{"compound": "RbNa2AgO2", "space_group": "Pnnm", "method": "r2SCAN meta-GGA", "E_form [eV per atom]": -1.10}
{"compound": "ordered MgSn0.5Ge0.5N2", "space_group": "No. 31", "method": "r²SCAN shifted to the HSE06 gap", "n(0)": 2.19, "high-frequency dielectric constant ε∞": 4.81, "n at 589 nm": 2.29, "double refraction at long wavelengths": 0.056, "optical anisotropy Δn (589 nm)": 0.078, "direct absorption onset at α = 1 μm⁻¹ [eV]": 2.79}
{"compound": "O2SeTl6", "space_group": "No. 157", "method": "r²SCAN+rVV10", "number of 4p electrons per selenium atom in filled states": 4.5, "VBM-referenced center of mass of the occupied Se 4p partial DOS [eV]": -2.10}
{"compound": "FrO8P3", "space_group": "No. 147", "method": "r2SCAN meta-GGA", "calculated electronic band gap [eV]": 5.76}
{"compound": "AuFe2Pt8", "space_group": "No. 12", "method": "r2SCAN meta-GGA", "intraband plasma frequency [eV]": 3.90, "√⟨v_F²⟩ [×10⁵ m/s]": 3.63, "λ × ρ0 [×10⁻¹⁶ Ω m²]": 14.0, "minimum plasma frequency [eV]": 3.70, "largest intraband plasma frequency [eV]": 4.05, "ρλ along the most favorable axis [×10⁻¹⁶ Ω m²]": 12.6}
{"compound": "CrTa4S8", "space_group": "P63/mmc", "method": "r2SCAN meta-GGA", "mean net atomic charge of Cr from Bader analysis [e]": 1.34, "mean net atomic charge of Ta from Bader analysis [e]": 1.68, "mean net atomic charge of S from Bader analysis [e]": -1.01}
{"compound": "La2NiPb3Pt2Yb", "space_group": "No. 38", "method": "r2SCAN meta-GGA", "density of states at the Fermi energy [per eV per atom]": 0.78}
{"compound": "Bi5NaTi3", "space_group": "No. 191", "method": "r²SCAN+rVV10", "mean atomic volume [A^3/atom]": 28.4}
{"compound": "Ba2MoO6Tm", "space_group": "No. 139", "method": "r²SCAN+U shifted to the HSE06 gap", "n(0)": 2.19, "high-frequency dielectric constant ε∞": 4.79, "n at 589 nm": 2.28, "double refraction at long wavelengths": 0.061, "optical anisotropy Δn (589 nm)": 0.058, "direct absorption onset at α = 1 μm⁻¹ [eV]": 3.09}
{"compound": "C3H8NaO6P", "space_group": "P21/c", "method": "r²SCAN+rVV10", "electron effective mass at 3° from the a axis [m_0]": 2.8, "conduction-band effective mass along b [m_0]": 7.6}
{"compound": "Co2Ta2Zn", "space_group": "No. 127", "method": "r2SCAN meta-GGA", "Vzz(Ta) [×10²¹ V/m²]": 22.5, "asymmetry parameter of the electric field gradient at Ta": 0.37, "absolute value of the nuclear quadrupole coupling constant of tantalum [MHz]": 1721, "highest-frequency Ta NQR line [MHz]": 364, "Vzz(Co) [×10²¹ V/m²]": 5.81, "asymmetry parameter of the electric field gradient at Co": 0.21}
{"compound": "Ir2VZn2", "space_group": "No. 65", "method": "r2SCAN meta-GGA", "minimum vanadium–iridium bond distance d_min [angstrom]": 2.59, "closest Zn–Zn contact distance [angstrom]": 2.63}
{"compound": "Al23V4", "space_group": "No. 194", "method": "r2SCAN meta-GGA", "remark": "metallic, and in good metals electrons carry most of the heat", "K/G": 1.63, "longitudinal acoustic velocity [km/s]": 7.82, "speed of sound (transverse waves) [km/s]": 4.55, "vm [km/s]": 5.04, "Debye temperature (ΘD) [K]": 599, "theoretical minimum κL [W/m-K]": 1.5}
{"compound": "Ca2Pt3Si5", "space_group": "No. 72", "method": "r2SCAN meta-GGA", "mean atomic volume [A^3/atom]": 17.2}
{"compound": "AlTiZn2", "space_group": "No. 123", "method": "r2SCAN meta-GGA", "mean atomic volume [A^3/atom]": 14.8}
{"compound": "MnPt3Si4Y2", "space_group": "No. 115", "method": "r2SCAN meta-GGA", "magnitude of ms(Mn) with SOC [μ_B]": 3.46}
{"compound": "Ca2CrF6", "space_group": "No. 14", "method": "HSE06 hybrid DFT", "magnitude of the largest Cr magnetic moment within atomic spheres [μ_B]": 3.14}
{"compound": "CrMg2O6Ta", "space_group": "No. 11", "method": "r²SCAN+U", "largest local spin moment inside an integration sphere [μ_B]": 2.44, "ΔE (lowest non-altermagnetic order minus lowest altermagnetic order) [meV per magnetic atom]": -2.7}
{"compound": "IrZn3", "space_group": "I4/mmm", "method": "r2SCAN meta-GGA", "iridium 5d density of states at the Fermi energy per eV per iridium atom": 0.43, "zinc 3d density of states at the Fermi energy per eV per zinc atom": 0.008}
{"compound": "CN2S3Y6", "space_group": "No. 12", "method": "r2SCAN meta-GGA", "Vzz(C) [×10²¹ V/m²]": 0.25, "asymmetry parameter of the electric field gradient at C": 0.00, "Vzz(N) [×10²¹ V/m²]": 0.22, "asymmetry parameter of the electric field gradient at N": 0.04, "absolute value of the nuclear quadrupole coupling constant of nitrogen [MHz]": 0.110, "highest-frequency N NQR line [MHz]": 0.083}
{"compound": "CsMoNbO6", "space_group": "No. 143", "method": "r2SCAN meta-GGA", "DOS effective mass md* of the conduction band [m_0]": 14, "conduction band effective density of states Nc at 300 K [cm⁻³]": 1.3e+21, "energy of the next conduction band above the lowest one [eV]": 0.12, "hole mass [m_0]": 4.1, "hole density-of-states effective mass [m_0]": 3.8, "valence-band effective DOS at 300 K [cm⁻³]": 1.8e+20}
{"compound": "Al2InPd8", "space_group": "No. 12", "method": "r2SCAN meta-GGA", "second-order elastic constant C11 [GPa]": 229, "second-order elastic constant C12 [GPa]": 142, "second-order elastic constant C13 [GPa]": 109, "second-order elastic constant C22 [GPa]": 216, "second-order elastic constant C23 [GPa]": 138, "second-order elastic constant C33 [GPa]": 244}
{"compound": "B5O12Yb3", "space_group": "No. 53", "method": "r2SCAN meta-GGA", "number of 2p electrons per oxygen atom in filled states": 4.9, "VBM-referenced center of mass of the occupied O 2p partial DOS [eV]": -3.39}
{"compound": "Cr2SeS3", "space_group": "P3m1", "method": "r²SCAN+rVV10", "second-order elastic constant C11 [GPa]": 147, "second-order elastic constant C12 [GPa]": 34.0, "second-order elastic constant C13 [GPa]": 12.6, "second-order elastic constant C33 [GPa]": 37.0, "second-order elastic constant C44 [GPa]": 9.0, "second-order elastic constant C14 [GPa]": -0.3}
{"compound": "Y2SnI2", "space_group": "R-3m", "method": "r²SCAN+rVV10", "DOS effective mass md* of the conduction band [m_0]": 2.4, "conduction band effective density of states Nc at 300 K [cm⁻³]": 9.5e+19, "energy of the next conduction band above the lowest one [eV]": 1.78, "hole mass [m_0]": 0.75, "hole density-of-states effective mass [m_0]": 1.7, "valence-band effective DOS at 300 K [cm⁻³]": 5.4e+19}
{"compound": "Mg2N4PSc", "space_group": "No. 31", "method": "r2SCAN meta-GGA", "energy above the ground-state hull [meV atom⁻¹]": 92, "cohesive energy Ec [eV per atom]": 5.05, "ρ_calc [g/cc]": 3.20}
{"compound": "InLaO6Te", "space_group": "No. 149", "method": "r²SCAN shifted to the HSE06 gap", "n(0)": 1.87, "high-frequency dielectric constant ε∞": 3.51, "n at 589 nm": 1.90, "double refraction at long wavelengths": 0.028, "optical anisotropy Δn (589 nm)": 0.029, "Abbe coefficient": 43}
{"compound": "AlF3", "space_group": "No. 129", "experiment": "AlF3 (R-3c): bulk modulus = 53.06 GPa (powder, 295 K, diamond-anvil X-ray diffraction)", "method": "r2SCAN meta-GGA", "slope of Eg versus pressure [meV/GPa]": 60.7, "calculated V(dE_g/dV) [eV]": -7.21, "calculated direct-gap volume deformation potential aV [eV]": -7.21, "inverse volume compressibility [GPa]": 119}
{"compound": "BiF3", "space_group": "Pnma", "method": "r2SCAN meta-GGA", "second-order elastic constant C44 [GPa]": 27.3, "second-order elastic constant C55 [GPa]": 35.9, "second-order elastic constant C66 [GPa]": 28.1}
{"compound": "AtBa2Br3", "space_group": "No. 115", "method": "r²SCAN+rVV10", "mean Bader atomic volume of barium [Å^3]": 28.5, "mean Bader atomic volume of astatine [Å^3]": 52.6, "mean Bader atomic volume of bromine [Å^3]": 41.5}
{"compound": "In3La2Zn2", "space_group": "No. 63", "method": "r2SCAN meta-GGA", "density of states at the Fermi energy [per eV per atom]": 0.30}
{"compound": "BiSe2", "space_group": "No. 12", "method": "r²SCAN shifted to the HSE06 gap + spin-orbit coupling", "n(0)": 4.12, "high-frequency dielectric constant ε∞": 17.0, "n at 589 nm": 4.60, "double refraction at long wavelengths": 0.808, "optical anisotropy Δn (589 nm)": 1.935, "direct absorption onset at α = 1 μm⁻¹ [eV]": 0.95}